Calculations on Y9In3O2 (space group P-3m1) (+1.8% shear strain between [11-20] and [1-100]) with MACE-MPA-0 (machine-learned potential) yield an E(ε) − E(0) of 0.950 meV atom⁻¹ and a tangential stress of 0.692 GPa.

Calculations on HfTa3 (space group Fm-3m) with AM05 yield a cell volume per atom of 18.4 Å³ per atom.

Calculations on CS2 (carbon bisulfide) (space group #64) with r2SCAN+rVV10 yield a median optical transition energy of 4.345 eV.

Calculations on Sn2GeC5 (space group #44) with PBEsol yield an enthalpy of formation of 1.03 eV per atom.

Calculations on Co3Ni4Pd (space group #10) with PBEsol yield a mass density of 9.785 g/cm³, an average nearest-neighbor distance ⟨dNN⟩ of 2.425 Å, a lattice parameter along the a axis of 5.009 Å, a b of 3.520 Å, a cell length c of 5.552 Å and a β angle of the conventional unit cell of 116.1 degrees.

Calculations on PbSb3 (space group #166) with PBEsol yield a cell volume per atom of 30.6 Å³ per atom.

Calculations on Ga6As3P2Sb (space group #8) (+1% uniaxial strain along [001]) with r2SCAN yield a median optical transition energy of 3.507 eV, an E(ε) − E(0) of 0.794 meV atom⁻¹ and a uniaxial stress (tension positive) of 1.231 GPa.

Calculations on InAlPAs (space group P3m1) with PBEsol yield a hole effective mass (harmonic mean over directions) of 0.178 m₀, a shear modulus (VRH average) of 33.62 GPa, a VRH Young's modulus of 86.71 GPa, an elastic stiffness constant C11 of 116.2 GPa and an elastic stiffness constant C12 of 48.60 GPa.

Calculations on TeSe (space group #225) with r2SCAN yield a B0 of 64 GPa.

Calculations on CH4N2Se (space group P4/nmm) with GW (G0W0 from r2SCAN) yield a computed band gap of 6.45 eV.

Experiment gives Kr (Fm-3m) a band gap of 11.6 eV (exciton series limit in absorption and reflection). With r2SCAN+D4, we obtain for Kr (krypton) (space group #229) a computed band gap of 8.04 eV.

With AM05, we obtain for La2Ni3ZnSb4 (space group P-4m2) (remark: doubtful: it includes the strain energy of another functional's geometry) an enthalpy of formation of -0.52 eV per atom.

Calculations on Pd3Cu2AgIn2 (space group #160) with SevenNet-0 (machine-learned potential) yield an enthalpy of formation of -0.28 eV per atom.

Experiment gives C8H6Br4 (P-1) at ambient pressure a volume of 14.70 Å³/atom (100 K, diffraction). With rVV10, we obtain for C8H6Br4 (space group #2) (at 4 GPa) a cell volume per atom of 12.1 Å³ per atom.

Calculations on Rb4HfO4 (space group #121) with PBEsol yield an electron effective mass of 0.54 m₀.

Calculations on Y2Cu2In (space group P4/mbm) with r2SCAN-L (remark: doubtful: it includes the strain energy of another functional's geometry) yield an enthalpy of formation of -0.41 eV per atom.